cuprite (Cu2O), +4.5% shear strain between [001] and [110] by PBE+D3(BJ) -> electron effective mass m* 0.99 m₀ [observed: unstrained Cu2O (cuprite, Pn-3m): electron mass 0.99 m_e (polaron mass, before polaron correction)]
PbBeS2 (P-6m2, no. 187) by r²SCAN+rVV10 (remark: doubtful) -> electron effective mass m* 1.36 m₀
WMoSe4 (P-6m2, no. 187) by GLLB-SC -> electron effective mass m* 0.56 m₀
HfZr3O8 (Immm, no. 71) by DFT-PBE (remark: doubtful) -> electron effective mass m* 0.83 m₀
Mg3Cd4HgS8 (Pm, no. 6) by PW91 -> electron effective mass m* 0.17 m₀
Sr3ZrTi2O9 (P-3m1, no. 164), +0.75% shear strain between [11-20] and [0001] by optB88-vdW -> electron effective mass m* 0.62 m₀
Pb2ZrTiO6 (Pmm2, no. 25), +2.4% biaxial strain in the (010) plane, other dimensions held by DFT (LDA) (remark: doubtful) -> electron effective mass m* 0.48 m₀
tausonite (SrTiO3), +2% uniaxial strain along [001], other dimensions held by vdW-DF -> electron effective mass m* 0.62 m₀ [observed: SrTiO3 (Pm-3m): electron mass 1.8 mₑ (roughly, a density-of-states mass, at light doping, below 9 K, from the electronic specific heat, on Nb-doped single crystals)]
Ta2VNbO10 (Amm2), at 10 GPa by MS2 (remark: doubtful) -> electron effective mass m* 1.62 m₀
MgSnO2 (Amm2, no. 38) by SCAN -> electron effective mass m* 0.24 m₀
LuTaO4 (I-4m2, no. 119) by DFT-r2SCAN (remark: doubtful) -> electron effective mass m* 0.52 m₀
Cs2SiF6 (Fm-3m, no. 225), at 5 GPa by DFT-PBEsol -> electron effective mass m* 0.48 m₀
ZnCl2 (R-3m, no. 166) by PBE+D3(BJ) -> electron effective mass m* 0.37 m₀
MgPbO2 (P4mm, no. 99) by revPBE+D3(BJ) -> electron effective mass m* 0.56 m₀
Sn5MgO6 (P4mm, no. 99), +1.6% biaxial strain in the (001) plane by DFT (LDA) -> electron effective mass m* 0.32 m₀
Al3GaO6 (R3), +2% biaxial strain in the (0001) plane by MS2 -> electron effective mass m* 0.35 m₀
LiCrSSe (Cm) by DFT-PBEsol -> electron effective mass m* 0.64 m₀
SrCaMg4Sb4 (P2/m, no. 10) by DFT-PBEsol -> electron effective mass m* 0.29 m₀
cubic K2SnCl6 (Fm-3m) by DFT-PBEsol -> electron effective mass m* 0.44 m₀
AlSe (C2/m) by optB88-vdW -> electron effective mass m* 0.44 m₀
Al3P2As (Cm, no. 8) by DFT-PBE (remark: doubtful) -> electron effective mass m* 0.32 m₀
WMoO4 (P-6m2), -2% biaxial strain in the (0001) plane by PBE+D3(BJ) -> electron effective mass m* 0.67 m₀
CsTlCl2 (P-3m1, no. 164) by DFT-PBEsol -> electron effective mass m* 0.41 m₀
orthorhombic HgO, +1.5% shear strain between [001] and [100] by r²SCAN+D3(BJ) (remark: doubtful) -> electron effective mass m* 1.06 m₀
27R-SiC (R3m), +2% biaxial strain in the (0001) plane by DFT-r2SCAN -> electron effective mass m* 0.38 m₀ [observed: unstrained SiC (phase not stated): electron mass 0.6 m_e (mean value)]
Zr2SSe3 (P3m1, no. 156) by rev-vdW-DF2 (remark: doubtful: the gap is so narrow that the bands may be inverted) -> electron effective mass m* 0.47 m₀
Ga5Al3Se8 (P3m1, no. 156) by PBE+D3 -> electron effective mass m* 0.48 m₀
SiO2 (C2/c, no. 15) by GLLB-SC -> electron effective mass m* 0.58 m₀ [observed: SiO2 (amorphous): electron mass 0.5 m_e (film, tunnelling effective mass, thermally grown thin oxide, Fowler-Nordheim tunnelling)]
Ga5AlAs6 (C222) by DFT-PBEsol -> electron effective mass m* 0.03 m₀
Al2AsSb (P3m1, no. 156) by DFT-PBEsol (remark: doubtful: the gap is so narrow that the bands may be inverted) -> electron effective mass m* 0.08 m₀
Ge4SSe2Te (Pm, no. 6) by DFT (LDA) (remark: doubtful) -> electron effective mass m* 0.21 m₀
Na3LiZn2S4 (Imm2, no. 44), +2.4% uniaxial strain along [100], other dimensions held by DFT-r2SCAN -> electron effective mass m* 0.26 m₀